PBEsol predicts that hcp strontium (P6$_3$/mmc) (remark: without LO-TO splitting) has a highest-frequency Γ mode without LO–TO splitting of 95 cm-1.
PBEsol gives CuIr (P4/mmm) an atomic volume of 13 Å^3/atom.
r2SCAN+SOC gives LaPd$_2$Ge$_2$ (I4/mmm) a N(E) within ~0.2 eV of E$_F$ of 0.507 states/eV per atom.
PBEsol gives ScSe (P63/mmc) (on the lattice of ScTe) a B$_0$ of 31 GPa.
MS2 predicts that zinc-blende BeSe (F-43m) has an effective mass of electrons of 0.35 m₀.
Experiment gives unstrained LiNbO2 (P63/mmc) a volume of 9.66 Å³/atom (diffraction). LDA predicts that layered lithium niobite (-0.75% (0001) biaxial strain) has an atomic volume of 9 Å^3/atom.
PET-OMAD-S (machine-learned potential) predicts that RbKTe (F-43m) has a heat of formation of -1.0 eV atom⁻¹.
PET-OMAD-S (machine-learned potential) gives NbWSi$_4$ (P4/mmm) a G$_{VRH}$ of 135.5 GPa, a Young's modulus E in the Hill approximation of 326.9 GPa, an elastic constant C$_{11}$ of 309.9 GPa, an elastic constant C$_{12}$ of 126.1 GPa, an elastic constant C$_{13}$ of 100.4 GPa and an elastic constant C$_{33}$ of 401.0 GPa.
RPBE gives W2IrPt (Pmm2) (remark: doubtful: it includes the strain energy of another functional's geometry) a heat of formation of -0.2 eV atom⁻¹.
PBEsol predicts that Cs$_2$HF (P4/mmm) has an atomic volume of 28 Å^3/atom.
PBEsol predicts that RbKH$_2$ (P4/mmm) has an atomic volume of 24 Å^3/atom.
In experiments on Cd (P63/mmc) at ambient pressure, the volume is 21.59 Å³/atom (diffraction). r2SCAN gives hcp elemental cadmium (pressure: 1 GPa) an atomic volume of 21 Å^3/atom.
MACE-MPA-0 (machine-learned potential) gives CaAl$_6$ (Pm-3m) an atomic volume of 33 Å^3/atom.
PBEsol gives TiNbRu$_2$ (P4/mmm) a heat of formation of -0.5 eV atom⁻¹.
In experiments on V (Im-3m), the volume is 13.94 Å³/atom (diffraction). LDA gives V (Im-3m) an atomic volume of 13 Å^3/atom.
LDA gives Ga2AlN3 (I-4m2) an effective mass of electrons of 0.23 m₀.